First-principles data

According to r²SCAN, Sr₂HfNbO₆ (space group P4/mmm) has a second-order elastic constant C33 of 357.0 GPa and a second-order elastic constant C44 of 72.16 GPa.
According to GGA-PBE, CdMnSSe (space group P3m1) (FM state) has a second-order elastic constant C33 of 82.47 GPa and a second-order elastic constant C44 of 13.28 GPa.
Measurements on GeO2 (P42/mnm) find a C33 of 599.4 GPa (single crystal, ultrasonics), a C44 of 161.5 GPa (rutile structure, 298 K), a Poisson's ratio of 0.256 (rutile, 293 K, Hill average of single-crystal elastic constants, ultrasonic pulse), a longitudinal speed of sound of 8.56 km/s (rutile, 293 K, Hill average of single-crystal elastic constants, ultrasonic pulse), a transverse speed of sound of 4.9 km/s (rutile, 298 K) and a Debye temperature of 870 K (tetragonal). At the RPBE level, tetragonal germania shows a second-order elastic constant C33 of 499.6 GPa, a second-order elastic constant C44 of 128.3 GPa, a Poisson's ratio ν_H in the Hill approximation of 0.242, a longitudinal wave speed c_L in a polycrystal of 7.815 km s⁻¹, a transverse sound velocity v_t of the polycrystalline aggregate of 4.561 km s⁻¹ and a Θ_D (elastic) of 699.2 K.
At the GGA-PBEsol level, ordered Sn₀.₂Si₀.₈C (space group I4̄m2) shows a second-order elastic constant C33 of 339.7 GPa and a second-order elastic constant C44 of 192.0 GPa.
At the PBE+D3(BJ) level, SbAlSe₂Te (space group R3m) (in the unit cell of SbScSe₂Te) shows a second-order elastic constant C33 of 28.75 GPa, a second-order elastic constant C44 of 8.94 GPa and a Poisson's ratio ν_H in the Hill approximation of 0.320.
According to LDA, ordered In₀.₅Ga₀.₅N (space group P3m1) (in the unit cell of InAlN₂) has a second-order elastic constant C33 of 362.6 GPa and a second-order elastic constant C44 of 56.84 GPa.
At the LDA level, SnCdSeTe (space group R3m) shows a second-order elastic constant C33 of 76.46 GPa, a second-order elastic constant C44 of 28.08 GPa, a Poisson's ratio ν_H in the Hill approximation of 0.324, a longitudinal wave speed c_L in a polycrystal of 3.602 km s⁻¹, a transverse sound velocity v_t of the polycrystalline aggregate of 1.840 km s⁻¹ and a Θ_D (elastic) of 207.0 K.
At the GGA-PBE level, MoReP₂ (space group P3̄m1) shows a second-order elastic constant C33 of 457.9 GPa and a second-order elastic constant C44 of 203.2 GPa.
According to r²SCAN, YCd₄SbO₄ (space group P4/mmm) (in the unit cell of YCd₄AsO₄) has a second-order elastic constant C33 of 161.1 GPa, a second-order elastic constant C44 of 32.31 GPa, a Poisson's ratio ν_H in the Hill approximation of 0.356, a longitudinal wave speed c_L in a polycrystal of 4.805 km s⁻¹, a transverse sound velocity v_t of the polycrystalline aggregate of 2.271 km s⁻¹ and a Θ_D (elastic) of 296.9 K.
According to GGA-PBEsol, Li₇BiO₆ (space group R3) (in the unit cell of Li₇NbO₆) has a second-order elastic constant C33 of 182.8 GPa, a second-order elastic constant C44 of 70.84 GPa, a Poisson's ratio ν_H in the Hill approximation of 0.288, a longitudinal wave speed c_L in a polycrystal of 6.383 km s⁻¹, a transverse sound velocity v_t of the polycrystalline aggregate of 3.481 km s⁻¹ and a Θ_D (elastic) of 553.0 K.
At the LDA level, GeBi₂Se₄ (space group R3̄m) shows a second-order elastic constant C33 of 78.11 GPa, a second-order elastic constant C44 of 24.92 GPa, a Poisson's ratio ν_H in the Hill approximation of 0.353, a longitudinal wave speed c_L in a polycrystal of 3.219 km s⁻¹, a transverse sound velocity v_t of the polycrystalline aggregate of 1.532 km s⁻¹ and a Θ_D (elastic) of 177.2 K.
According to GGA-PBEsol, ZrNbB₄ (space group P6/mmm) has a second-order elastic constant C33 of 472.1 GPa, a second-order elastic constant C44 of 260.2 GPa, a Poisson's ratio ν_H in the Hill approximation of 0.167, a longitudinal wave speed c_L in a polycrystal of 9.464 km s⁻¹, a transverse sound velocity v_t of the polycrystalline aggregate of 5.985 km s⁻¹ and a Θ_D (elastic) of 923.9 K.
In experiments on C (diamond, Fd-3m), the Poisson's ratio is 0.07 (indenter), the Knoop hardness is 7000 kgf/mm², or 68.65 GPa (298 K), the longitudinal speed of sound is 18.2 km/s (298 K) and the transverse speed of sound is 12.3 km/s (derived from measured elastic constants). According to GGA-PBEsol, lonsdaleite (carbon) (space group P6₃/mmc) has a second-order elastic constant C33 of 1346 GPa, a second-order elastic constant C44 of 464.6 GPa, a Poisson's ratio ν_H in the Hill approximation of 0.077, a hardness (Vickers, empirical estimate) of 80.91 GPa, a longitudinal wave speed c_L in a polycrystal of 18.13 km s⁻¹ and a transverse sound velocity v_t of the polycrystalline aggregate of 12.28 km s⁻¹.
At the GFN1-xTB (tight binding) level, NbW₃S₄Se₄ (space group P3m1) shows a second-order elastic constant C33 of 90.79 GPa and a second-order elastic constant C44 of 4.24 GPa.
At the r2SCAN+rVV10 level, BaMg₄Si₃ (space group P4/mmm) shows a second-order elastic constant C33 of 109.7 GPa, a second-order elastic constant C44 of 52.24 GPa, a Poisson's ratio ν_H in the Hill approximation of 0.168, a longitudinal wave speed c_L in a polycrystal of 6.426 km s⁻¹, a transverse sound velocity v_t of the polycrystalline aggregate of 4.058 km s⁻¹ and a Θ_D (elastic) of 469.9 K.
At the optB88-vdW level, 1T-hafnium diselenide shows a second-order elastic constant C33 of 37.77 GPa and a second-order elastic constant C44 of 9.78 GPa.
According to vdW-DF2, CaY₆Li (space group P6̄m2) has a second-order elastic constant C33 of 61.49 GPa and a second-order elastic constant C44 of 9.40 GPa.
According to GGA-PBEsol, ordered CdS₀.₅Se₀.₅ (space group P3m1) has a second-order elastic constant C33 of 90.35 GPa and a second-order elastic constant C44 of 14.14 GPa.
According to GGA-PBEsol, MgHgS2 (space group P-4m2) has a second-order elastic constant C33 of 65.24 GPa, a second-order elastic constant C44 of 24.55 GPa, a Poisson's ratio ν_H in the Hill approximation of 0.370, a longitudinal wave speed c_L in a polycrystal of 4.016 km s⁻¹, a transverse sound velocity v_t of the polycrystalline aggregate of 1.824 km s⁻¹ and a Θ_D (elastic) of 212.5 K.
At the PBE+D3(BJ) level, LuOBiS2 (space group P4/nmm) shows a second-order elastic constant C33 of 95.94 GPa, a second-order elastic constant C44 of 12.04 GPa and a Poisson's ratio ν_H in the Hill approximation of 0.317.
According to rev-vdW-DF2, TiSSe (space group P3m1) (in the unit cell of HfSSe) has a second-order elastic constant C33 of 12.98 GPa and a second-order elastic constant C44 of 8.17 GPa.
When ZnO (P63mc) is measured, the C33 is 210.9 GPa (zincite, single crystal, 298 K), the C44 is 44.1 GPa (zincite, single crystal, 298 K), the Poisson's ratio is 0.36 (polycrystal, 298 K), the longitudinal speed of sound is 6400 m/s (hexagonal, point group 6mm, single crystal, extensional mode), the transverse speed of sound is 2.84 km/s (293 K) and the Debye temperature is 415 K. At the GGA-PBE level, wurtzite zinc(II) oxide (space group P6₃mc) shows a second-order elastic constant C33 of 197.0 GPa, a second-order elastic constant C44 of 35.83 GPa, a Poisson's ratio ν_H in the Hill approximation of 0.357, a longitudinal wave speed c_L in a polycrystal of 5.776 km s⁻¹, a transverse sound velocity v_t of the polycrystalline aggregate of 2.724 km s⁻¹ and a Θ_D (elastic) of 393.6 K.
At the GGA-PBE level, TiNb₃C₂N₂ (space group P6̄m2) shows a second-order elastic constant C33 of 589.4 GPa and a second-order elastic constant C44 of 64.01 GPa.
According to GGA-PBE, ordered Ga₀.₅Al₀.₅N (space group R3m) has a second-order elastic constant C33 of 395.6 GPa, a second-order elastic constant C44 of 94.73 GPa, a Poisson's ratio ν_H in the Hill approximation of 0.247, a hardness (Vickers, empirical estimate) of 16.73 GPa, a longitudinal wave speed c_L in a polycrystal of 8.453 km s⁻¹ and a transverse sound velocity v_t of the polycrystalline aggregate of 4.896 km s⁻¹.